DFT results

Measurements on GaSe (phase not stated) find an electronic permittivity of 7.443 (high frequency). With r2SCAN with independent particles and HSE06's gap, we obtain for GaSe in Pnnm a polarization anisotropy of the absorption onset of 0.37 eV, an IPA optical dielectric constant of 10.31, a theoretical maximum solar cell efficiency for a film 500 nm thick of 14.1 % and an α at λ = 589 nm of 0.00 per μm.
With r2SCAN+rVV10 with independent particles and HSE06's gap, we obtain for trigonal MgAl₂SnS₅ in P-3m1 a polarization anisotropy of the absorption onset of 0.16 eV, an IPA optical dielectric constant of 6.35, a theoretical maximum solar cell efficiency for a film 500 nm thick of 11.1 % and an α at λ = 589 nm of 9.59 per μm.
Calculations on NbMoO4 in P-421m (gap: HSE06, wavelength: 633, thickness: 200) with r2SCAN+U with independent particles and HSE06's gap yield a polarization anisotropy of the absorption onset of 0.01 eV, an α at λ = 633 nm of 9.32 per μm, a theoretical maximum solar cell efficiency for a film 200 nm thick of 27.0 % and an IPA optical dielectric constant of 6.61.
Calculations on monoclinic LiMg₂Be₈AlN₈ in C2/m (gap: HSE06, wavelength: 589, thickness: 500) with r2SCAN with independent particles and HSE06's gap yield a polarization anisotropy of the absorption onset of 0.09 eV, an α at λ = 589 nm of 0.00 per μm, a theoretical maximum solar cell efficiency for a film 500 nm thick of 0.0 %, an IPA optical dielectric constant of 4.21 and an Abbe value of 52.9.
Calculations on Zr12O23 in P1 (gap: G0W0, wavelength: 230, thickness: 500) with r2SCAN with independent particles and G0W0's gap yield a polarization anisotropy of the absorption onset of 0.12 eV, an α at λ = 230 nm of 14.79 per μm, a theoretical maximum solar cell efficiency for a film 500 nm thick of 9.6 % and an IPA optical dielectric constant of 4.85.
Calculations on monoclinic Sn₂₃O₄₄ in C2/m with r2SCAN with independent particles and G0W0's gap yield a polarization anisotropy of the absorption onset of 0.61 eV, an IPA optical dielectric constant of 3.86, a theoretical maximum solar cell efficiency for a film 500 nm thick of 1.1 % and an α at λ = 589 nm of 0.00 per μm.
Calculations on orthorhombic RbKCdSn in Pmmn (gap: HSE06, wavelength: 589, thickness: 30) with r2SCAN with independent particles and HSE06's gap yield a polarization anisotropy of the absorption onset of 0.35 eV, an α at λ = 589 nm of 47.82 per μm, a theoretical maximum solar cell efficiency for a film 30 nm thick of 3.5 % and an IPA optical dielectric constant of 11.10.
With r2SCAN+rVV10 with independent particles and HSE06's gap, we obtain for monoclinic Cs₈Cd₉Te₁₅ in Cm (gap: HSE06, wavelength: 589, thickness: 500) a polarization anisotropy of the absorption onset of 1.26 eV, an α at λ = 589 nm of 1.58 per μm, a theoretical maximum solar cell efficiency for a film 500 nm thick of 21.9 % and an IPA optical dielectric constant of 5.99.
Measurements on GeS (Pnma) find an electronic permittivity of 14.8 (along c). Calculations on orthorhombic germanium(II) sulfide in Cmcm (gap: HSE06, wavelength: 589, thickness: 500) with r2SCAN+D4 with independent particles and HSE06's gap yield a polarization anisotropy of the absorption onset of 1.72 eV, an α at λ = 589 nm of 13.73 per μm, a theoretical maximum solar cell efficiency for a film 500 nm thick of 20.4 % and an IPA optical dielectric constant of 9.15.
Calculations on CdI2-type silicon(IV) sulfide (gap: HSE06, wavelength: 589, thickness: 500) with r2SCAN with independent particles and HSE06's gap yield a polarization anisotropy of the absorption onset of 0.10 eV, an α at λ = 589 nm of 0.00 per μm, a theoretical maximum solar cell efficiency for a film 500 nm thick of 2.4 % and an IPA optical dielectric constant of 6.86.
With r2SCAN+rVV10 with independent particles and HSE06's gap, we obtain for triclinic LiCu₄B₁₀C₁₀N₁₀I₅ in P1 (gap: HSE06, wavelength: 589, thickness: 500) a polarization anisotropy of the absorption onset of 2.27 eV, an α at λ = 589 nm of 5.18 per μm, a theoretical maximum solar cell efficiency for a film 500 nm thick of 27.1 % and an IPA optical dielectric constant of 6.16.
With r2SCAN+rVV10 with independent particles and HSE06's gap, we obtain for triclinic Mg₂Zn₃O₈H₈Br₆ in P-1 a polarization anisotropy of the absorption onset of 2.92 eV, an IPA optical dielectric constant of 4.95, a theoretical maximum solar cell efficiency for a film 500 nm thick of 13.8 % and an α at λ = 589 nm of 0.00 per μm.